Simulation summary

Formula; Space group; Case; Method; Remark; Result; measured
rhombohedral BiScSe2Te; R3m; -; MACE-MPA-0+D3(BJ) (machine-learned potential); -; mean atomic volume 27 A^3/atom; -
alpha-quartz SiO2; P3121; (0001) surface, 11.0 Å film; optB88-vdW; -; EA 4.9 eV; SiO2 (amorphous): electron affinity = 0.9 eV (298 K)
rhombohedral lithium bismuthate; R-3c; (11-20) facet, 5.4 Å thick film; PBE; -; ionization energy 7.2 eV; -
pyrite copper disulphide; -; -; PBEsol; -; mean atomic volume 16 A^3/atom; volume = 16.17 Å³/atom (diffraction)
diamond cubic Si; Fd-3m; (111) surface, 15.7 Å film, hydrogen-capped; LDA; -; EA 3.8 eV; -
SrCu4As2; R-3m; S substituting for As, 1 in 8; PBE; -; substitution energy E_sub -0.2 eV; -
monoclinic Sn2Ge2SeS2Te; Pm; -; PET-MAD-S 1.6 (machine-learned potential); doubtful: it includes the strain energy of another functional's geometry; formation energy referenced to the Pm phases of Sn2Ge2Se3Te and Sn2Ge2S3Te 8.813 meV atom⁻¹; -
tetragonal iridium cobalt nickel silicide IrCoNiSi6; I4mm; (100) facet, 3.8 Å thick film; PBE; -; work function Φ 4.5 eV; -
tetragonal copper indium gallium selenide Cu3In2GaSe6; P-4m2; neutral vacancy on the In sublattice, 24-atom simulation cell, with respect to the elemental phases; LDA; doubtful: it includes the strain energy of another functional's geometry; E_form 3.0 eV; -
Hf3CN2; I4/mmm; (110) surface, 11.4 Å film; PBEsol; -; work function Φ 2.7 eV; -
cubic SrHg intermetallic; Pm-3m; substitutional Ag impurity at the Hg site, on 1 of 16 sublattice sites; WC; doubtful: it includes the strain energy of another functional's geometry; substitution energy E_sub 0.3 eV; -
monoclinic BiIn2SbTe6; Cm; two-dimensional (2D) nanosheet, 1 layer thick; PET-OMat-S+D3(BJ) (machine-learned potential); -; ΔEf -0.1 eV per atom; -